DFT results

compound & space group & system & theory & remark & calculated band gap Eg [eV] & experimental value \\
\hline
MgZn2Cd3O6 & Cm & - & DFT-PBEsol & - & 0.44 & - \\
monoclinic ordered AlP0.75Sb0.25 & #8 & - & WC & - & 0.66 & - \\
monoclinic CaCdBr4 & #12 & 2D form, N = 2 layers & HSEsol & - & 4.37 & - \\
trigonal KAgBr2 (10-10) surface & #164 & 14.7 Å thick layer & HSE06@PBE & - & 3.35 & - \\
CuAu-I Ga0.5Al0.5As & - & - & HSE06@PBE & - & 1.81 & - \\
rhombohedral ordered AlTe0.5Se0.5 & #160 & - & DFT (LDA) & - & 0.73 & - \\
GaAlO3 & R-3 & - & GLLB-SC & - & 6.71 & GaAlO3 (alloy, R-3c): band gap = 6.45 eV (film, XPS energy-loss onset) \\
tetragonal ordered Rb0.5Na0.5F (110) surface & #123 & 5.3 Å thick layer & HSE06@PBE & - & 6.32 & - \\
orthorhombic InSe (010) surface & #58 & 11.1 Å thick layer & HSEsol & - & 0.00 & bulk InSe (phase not stated): band gap = 1.2 eV (approximate) \\
B3 AlP & - & - & PBE0 & - & 3.04 & band gap = 2.42 eV (zincblende, 300 K, indirect) \\
chalcopyrite CuGaSe2 (110) surface & - & 17.7 Å thick layer & DFT-HSE06 & - & 1.81 & bulk CuGaSe2 (I-42d): band gap = 1.7 eV (experimental value quoted from Samanta) \\
B2 ScRh & Pm-3m & (110) surface, 13.5 Å film & DFT-HSE06 & - & 0.00 & bulk ScRh (CsCl type, Pm-3m): band gap = 0 eV (a metal, no gap) \\
SnSb2Te4 & R-3m & sheet, 2 layers & HSEsol & - & 0.52 & - \\
hexagonal Cd3Se2Te & #186 & - & DFT-PBEsol & doubtful: the gap is so narrow that the bands may be crossed or inverted & 0.06 & - \\
ilmenite-type LiTaO3 & R-3 & - & DFT-HSE06 & - & 6.05 & LiTaO3 (R3c): band gap = 4.7 eV \\
Sc2Ge2S5 & P-3m1 & sheet, 1 layer & HSE03 & - & 1.35 & - \\
cubic RuGe (110) surface & #221 & 17.2 Å thick layer & DFT-HSE06 & - & 0.00 & bulk RuGe (B20 cubic, P213): band gap = 0.15 eV (ceramic, electrical resistivity) \\
B1 LiF (110) surface & - & 21.3 Å thick layer & DFT-PBE & - & 6.11 & bulk LiF (Fm-3m): band gap = 14.2 eV (single crystal, direct) \\
3R-MoSSe & - & 2D form, N = 2 layers & HSEsol & - & 1.42 & MoSSe (P3m1): optical gap = 1.78 eV (film, 1 layer, 0 K, photoluminescence of the neutral exciton) \\
trigonal InGaAlP3 (11-20) surface & #156 & 7.9 Å thick layer & HSE03 & - & 1.82 & - \\
trigonal ordered Cd0.5Hg0.5S & #156 & - & DFT-HSE06 & - & 1.23 & - \\
rhombohedral ordered Cd0.5Mg0.5O (10-10) surface & #166 & 4.5 Å thick layer & HSE03 & - & 0.22 & - \\
diamond cubic Si & Fd-3m & (111) surface, 12.6 Å film, hydrogen-capped & HSE06@PBE & - & 1.60 & bulk Si (diamond structure, Fd-3m): band gap = 1.1 eV (0 K) \\
orthorhombic In2O3 (100) surface & #60 & 12.0 Å thick layer & DFT-PBEsol & - & 0.96 & bulk In2O3 (cubic, Ia-3): band gap = 2.6 eV (indirect, forbidden) \\
AgLiCl2 & R-3m & (10-10) surface, 5.4 Å film & DFT-r2SCAN & - & 2.90 & - \\
Ti2SiGe & Pmn21 & (100) surface, 7.3 Å film & DFT-PBEsol & - & 0.00 & - \\
Zr3Al & - & thin (111)-oriented layer, around 8 Å in thickness & PBE+rVV10L & - & 0.00 & - \\
orthorhombic SiSe2 & #72 & - & HSE06@PBE & - & 2.36 & SiSe2 (phase not stated): band gap = 2.4 eV \\
rhombohedral ordered CdSe0.5Te0.5 (11-20) surface & #160 & 9.1 Å thick layer & DFT-PBE & - & 1.31 & - \\
Ni2GeSi & - & (100) film, about 9 Å thick, with Pt for the outermost Ge & DFT-PBEsol & - & 0.00 & - \\
Ga6TeSe2S3 & - & 2D form & DFT-PBEsol & - & 1.89 & - \\
LiInO2 & I41/amd & (110) surface, 6.1 Å film & rVV10 & - & 1.56 & LiInO2 (I41/amd): optical gap = 4.0 eV (from a Tauc plot, at an unstated temperature, by diffuse reflectance, on a powder) \\